Calculated properties

With r2SCAN+SOC, we obtain for the trigonal AuPd2InSn2 (11-20) surface in P-3m1 (thickness t = 4.6 Å) a density of states within about 0.2 eV of the Fermi level of 0.417 states/eV per atom.
Calculations on the (11-20) surface of Ti4SnBiN2 in P-6m2 (6.4 Å film) with AM05 yield a density of states within about 0.2 eV of the Fermi level of 0.671 states/eV per atom.
Calculations on the (311) surface of L12 PdCu3 in Pm-3m (4.4 Å film) with hybrid DFT (HSE06) (remark: doubtful) yield a density of states within about 0.2 eV of the Fermi level of 0.190 states/eV per atom.
Calculations on the rhombohedral Mg8LaSb6 (10-11) surface in R-3 (thickness t = 13.3 Å) with DFT-PBEsol yield a density of states within about 0.2 eV of the Fermi level of 0.356 states/eV per atom.
With DFT-PBEsol, we obtain for the orthorhombic Sc2Pt5Zn (100) surface in Pbam (thickness t = 11.1 Å) a density of states within about 0.2 eV of the Fermi level of 0.355 states/eV per atom.
Calculations on the rhombohedral Ru3PtGa4 (10-10) surface in R-3m (thickness t = 3.7 Å) with vdW-DF2 yield a density of states within about 0.2 eV of the Fermi level of 0.669 states/eV per atom.
Calculations on the (100) surface of HfTiC2 in Pmmn (9.5 Å film) with DFT (r2SCAN) yield a density of states within about 0.2 eV of the Fermi level of 0.295 states/eV per atom.
Calculations on the orthorhombic HfNb11 (010) surface in Cmmm (thickness t = 7.0 Å) with AM05 yield a density of states within about 0.2 eV of the Fermi level of 1.433 states/eV per atom.
With hybrid DFT (HSE06), we obtain for hexagonal FeNi2 in P-62m (remark: doubtful: the cells may be in different spin or electronic states, so their differences needn't come from the stated change) a density of states within about 0.2 eV of the Fermi level of 0.324 states/eV per atom, a spin polarisation near the Fermi level of -27.04 % and a largest spin moment on one atom of 3.227 μB.
With DFT (r2SCAN), we obtain for a (010) film of LaIrAl (about 8 Å thick (on the ordered crystal's own axes), with Sb for the outermost Al) a density of states within about 0.2 eV of the Fermi level of 0.528 states/eV per atom.
Calculations on HfAgGe2 in P4/nmm with hybrid DFT (HSE06) yield a density of states within about 0.2 eV of the Fermi level of 0.339 states/eV per atom.
With DFT (r2SCAN), we obtain for the tetragonal YPdAuAg (100) surface in I-4m2 (thickness t = 8.3 Å) a density of states within about 0.2 eV of the Fermi level of 0.578 states/eV per atom.
With DFT (r2SCAN), we obtain for the (0001) surface of NiCu2 in P-3m1 (18.4 Å film) a density of states within about 0.2 eV of the Fermi level of 0.574 states/eV per atom.
Calculations on a (110) film of V4WRu (about 8 Å thick, with Fe for the outermost Ru) with DFT (r2SCAN) yield a density of states within about 0.2 eV of the Fermi level of 0.902 states/eV per atom.
With DFT-PBEsol, we obtain for tetragonal CaYSe2F in P4/nmm a density of states within about 0.2 eV of the Fermi level of 0.251 states/eV per atom, an elastic constant C11 of 107.7 GPa, an elastic constant C12 of 45.08 GPa, an elastic constant C13 of 41.46 GPa, an elastic constant C33 of 90.63 GPa and an elastic constant C44 of -11.07 GPa.
Calculations on the (010) surface of VHf2NbC4 in C2/m (4.7 Å film) with GAM yield a density of states within about 0.2 eV of the Fermi level of 0.520 states/eV per atom.
With SG4, we obtain for the (001) surface of WRh2 in I41/amd (17.2 Å film) a density of states within about 0.2 eV of the Fermi level of 0.753 states/eV per atom.
With hybrid DFT (HSE06), we obtain for the rhombohedral Mg4Pd3Au (11-20) surface in R-3m (thickness t = 6.7 Å) a density of states within about 0.2 eV of the Fermi level of 0.318 states/eV per atom.
With mBEEF, we obtain for the tetragonal Y3ScAg2 (101) surface in P4/mmm (thickness t = 13.6 Å) a density of states within about 0.2 eV of the Fermi level of 1.066 states/eV per atom.
With hybrid DFT (HSE06), we obtain for In4PAs3 in R-3m a density of states within about 0.2 eV of the Fermi level of 0.476 states/eV per atom.
Calculations on the (100) surface of Sc5SiSe4 in I4/m (17.1 Å film) with hybrid DFT (HSE06) yield a density of states within about 0.2 eV of the Fermi level of 0.341 states/eV per atom.
With HSE12, we obtain for tetragonal MgSc4Ag in P4/mmm a density of states within about 0.2 eV of the Fermi level of 0.827 states/eV per atom.
Calculations on the orthorhombic BaMgAg (001) surface in Pnma (thickness t = 17.9 Å) with r2SCAN+SOC (remark: doubtful) yield a density of states within about 0.2 eV of the Fermi level of 0.723 states/eV per atom.
Calculations on the (110) surface of La2Rh2Au in Cmmm (11.4 Å film) with WC yield a density of states within about 0.2 eV of the Fermi level of 0.565 states/eV per atom.
Calculations on orthorhombic AgCu3 in Imma with r2SCAN+D3(BJ)-ATM+SOC yield a density of states within about 0.2 eV of the Fermi level of 0.274 states/eV per atom.
Experiment gives BaMn2Ge2 (I4/mmm) an ordered moment of 3.66 μB (for Mn, 2 K, neutron powder diffraction). With DFT-PBEsol, we obtain for tetragonal BaMn2Ge2 in I4/mmm a density of states within about 0.2 eV of the Fermi level of 0.607 states/eV per atom, a spin polarisation near the Fermi level of -47.72 % and a largest spin moment on one atom of 2.266 μB.
With DFT (r2SCAN), we obtain for CoPd2Ni4 in R3m a density of states within about 0.2 eV of the Fermi level of 0.890 states/eV per atom, a spin polarisation near the Fermi level of -67.09 % and a largest spin moment on one atom of 2.085 μB.
Calculations on the tetragonal Mo2IrCo (110) surface in P4/mmm (thickness t = 7.6 Å) with hybrid DFT (HSE06) yield a density of states within about 0.2 eV of the Fermi level of 0.625 states/eV per atom.
Calculations on the rhombohedral Pt2CuIn4 (11-20) surface in R-3m (thickness t = 6.4 Å) with DFT-PBEsol yield a density of states within about 0.2 eV of the Fermi level of 0.517 states/eV per atom.
Calculations on the cubic CoNiAs (110) surface in F-43m (thickness t = 5.7 Å) with DFT (LDA) yield a density of states within about 0.2 eV of the Fermi level of 0.660 states/eV per atom.
Calculations on the monoclinic Ca3Pd2Sn3 (010) surface in C2/m (thickness t = 6.9 Å) with HSE12s yield a density of states within about 0.2 eV of the Fermi level of 0.457 states/eV per atom.
Calculations on a film with its surfaces parallel to the (001) planes of NiCuTe (with a thickness of about 12 Å, orientation given in the ordered crystal's own axes) with DFT (LDA) yield a density of states within about 0.2 eV of the Fermi level of 0.686 states/eV per atom.